When In2Al2P3As (P3m1) is calculated with PET-OMat-S (machine-learned potential), the formation energy is -0.37 eV per atom. When rhombohedral Sb (R-3m) is calculated with PET-OMAD-S (machine-learned potential), the volume is 29.8 Å³ per atom. Measurements on it find a volume of 30.21 Å³/atom (299 K, diffraction). We ran GGA-PBEsol on AlBPSb (P3m1) and found that its theoretical band gap is 0.59 eV. When La3PbTe4 (Pm-3m) is calculated with PET-OMAD-S (machine-learned potential), the volume is 32.9 Å³ per atom. When CaGaO (P4/nmm) (on the lattice of CaGaN) is calculated with DFT-LDA, the theoretical band gap is 0.00 eV. We ran GGA-PBEsol on cubic perovskite CsCaF3 (Pm-3m) (at 4 GPa) and found that its lattice constant a is 4.402 Å, its density is 4.477 g/cm³, its mean distance to the nearest neighbour is 2.383 Å, its shortest distance from Ca to its first shell of neighbours is 2.201 Å, its longest distance from Ca to its first shell of neighbours is 2.201 Å and its change in volume is -6.168 %. Experimentally, CsCaF3 (Pm-3m) at ambient pressure has a = 4.526 Å. When CuIr (P-3m1) is calculated with GGA-PBEsol, the density of states within about 0.2 eV of the Fermi level is 0.861 states/eV per atom, the mean Fermi velocity is 4.092 10⁵ m/s, the shear modulus (Hill average) is 109.7 GPa, the Young's modulus (Hill average) is 287.7 GPa, the elastic constant C11 is 473.2 GPa and the elastic constant C12 is 189.0 GPa. We ran r²SCAN on Au (Fm-3m) and found that its elastic Debye temperature is 129.5 K. In the lab, it shows a Debye temperature of 164 K (calorimetric, low temperature). When MgB2SnO6 (R-3) is calculated with LAK, the theoretical smallest direct gap is 4.938 eV. When Nb2VCN2 (I4mm) is calculated with GGA-PBEsol, the resistivity times mean free path, ρλ (in the basal plane) is 4.731 10⁻¹⁶ Ω m², the resistivity times mean free path, ρλ (along c) is 7.890 10⁻¹⁶ Ω m², the Poisson's ratio (Hill average) is 0.282, the longitudinal speed of sound in a polycrystal is 8.398 km/s, the transverse speed of sound in a polycrystal is 4.627 km/s and the elastic Debye temperature is 710.3 K. We ran DFT-LDA on YRu2Ge2 (I4/mmm) and found that its volume is 16.9 Å³ per atom. Measurements on it find a volume of 17.56 Å³/atom (diffraction). We ran MACE-MPA-0 (machine-learned potential) on HfSiS4 (I4_1/amd) and found that its bulk modulus is 80 GPa. When LaAlGe (I4_1md) (+3.6% biaxial strain in the (001) plane) is calculated with PET-OMAD-S (machine-learned potential), the volume is 24.0 Å³ per atom. When unstrained LaAlGe (I41md) is measured, the volume is 23.23 Å³/atom (diffraction). When rock-salt ZrN (Fm-3m) is calculated with GGA-PBE, the elastic constant C44 is 119.3 GPa, the Poisson's ratio (Hill average) is 0.251, the longitudinal speed of sound in a polycrystal is 7.925 km/s, the transverse speed of sound in a polycrystal is 4.572 km/s and the elastic Debye temperature is 656.6 K. In the lab, it shows a C44 of 138 GPa (295 K, neutron scattering), a Poisson's ratio of 0.25 and a Debye temperature of 515 K (B1, calorimetric, computed per mole of metal atoms, not per mole of all atoms, low-temperature specific heat). When ordered In0.5Al0.5N (P3m1) is calculated with LDA (VWN), the theoretical smallest direct gap is 0.996 eV. Experimentally, In0.5Al0.5N (alloy, wurtzite, P63mc) has an optical gap of 2.56 eV (film, sputtered on sapphire, degenerate n-type 10^20-10^21 cm-3, Burstein-Moss shifted). When B8P7N (P3m1) is calculated with GGA-PBEsol (remark: doubtful), the mean electronic relative permittivity is 9.243, the mean lattice thermal conductivity at 300 K is 182.8 W/(m K), the lattice thermal conductivity across the c axis at 300 K is 191.6 W/(m K), the lattice thermal conductivity along the c axis at 300 K is 165.3 W/(m K), the mean lattice thermal conductivity at 300 K with a single isotope of each element is 193.0 W/(m K) and the long-wavelength refractive index (mean over directions) is 3.040. When TiSiC2 (P-4m2) (-3% biaxial strain in the (110) plane, other dimensions held) is calculated with MACE-MPA-0 (machine-learned potential), the energy relative to the unstrained cell is 26.68 meV/atom and the mean in-plane stress, positive in tension is -12.98 GPa. When GaAl2N3 (I4/mmm) is calculated with revTPSS, the mean electron effective mass is 0.46 electron masses. We ran PBEsol on HSE06 bands+SOC on zinc-blende AlP (at 4 GPa) and found that its electron mobility at 300 K (mean over directions) is 589.8 cm²/(V s) and its hole mobility at 300 K (mean over directions) is 99.87 cm²/(V s). Experimentally, AlP (zincblende, F-43m) at ambient pressure has an electron mobility of 80 cm²/(V s) (300 K, high-purity). When MoAl2 (P6/mmm) is calculated with GGA-PBE, the formation energy is -0.14 eV per atom. When rhombohedral BaTiO3 (R3m) (+3% uniaxial strain along [0001], other dimensions held) is calculated with GW (G0W0 from PBE), the theoretical smallest direct gap is 4.477 eV. In the lab, unstrained BaTiO3 (tetragonal, P4mm) shows a smallest direct gap of 3.05 eV (single crystal, 298 K, from k^2 extrapolation, optical absorption edge). When ZnInAlO4 (R3m) is calculated with GGA-PBEsol, the formation energy is -2.11 eV per atom. When TiAu (P4/nmm) (on the lattice of TiCu) is calculated with GGA-PBEsol, the density of states within about 0.2 eV of the Fermi level is 0.424 states/eV per atom, the mean Fermi velocity is 5.085 10⁵ m/s, the Drude plasma energy (mean over directions) is 4.697 eV, the Drude plasma energy (in the basal plane) is 5.196 eV, the Drude plasma energy (along c) is 3.492 eV and the resistivity times mean free path, ρλ (mean over directions) is 12.03 10⁻¹⁶ Ω m². When hcp Y (P63/mmc) (-1.5% biaxial strain in the (11-20) plane) is calculated with GGA-PBEsol, the resistivity at 300 K is 49.1 μΩ cm. As measured, unstrained Y (hcp, P63/mmc) has a resistivity of 57 μΩ cm (293 K).